wurtzite ZnO, biaxial ε_∥ = +0.75%, (0001) plane | LDA | calculated E_gap 0.8 eV [experimental value: unstrained ZnO (wurtzite, P63mc): band gap 3.37 eV]
Zn2SnGeO6 (#146) | HSE06@PBE | calculated E_gap 2.8 eV
TaMoN2 (#187) | revTPSS | calculated E_gap 0.0 eV
Pb2AlBiO6 (#225) | rSCAN | calculated E_gap 0.5 eV
ZrS2, two-dimensional (2D) nanosheet | HSEsol | calculated E_gap 2.0 eV
LaAlGa2O6 (#146) | GW (G0W0@PBE) | calculated E_gap 4.8 eV
SnSe, two-dimensional (2D) nanosheet, under an in-plane biaxial strain of +2% | PBE | calculated E_gap 1.0 eV
BaTi2O5 (#12), biaxial ε_∥ = +3%, (001) plane | HSE03 | calculated E_gap 2.8 eV [experimental value: BaTi2O5 (C2): optical gap 3.4 eV (roughly, at an unstated temperature, from the optical absorption edge, on a single crystal)]
ScBiSe2Te, two-dimensional (2D) nanosheet | revPBE | calculated E_gap 0.8 eV
Zn2PBr, sheet, +1.5% uniaxial strain along a shortest lattice vector | PBEsol+D3 | calculated E_gap 0.5 eV
ScInAl2O6 (#146) | PBEsol | calculated E_gap 3.4 eV
Hf3TiO8 (#38) | PBEsol | calculated E_gap 2.7 eV